Computed values

orthorhombic CsAgCl2 by HSE06 -> V/N 31 Å³ per atom; vs experimental value: volume = 29.84 Å³/atom (diffraction)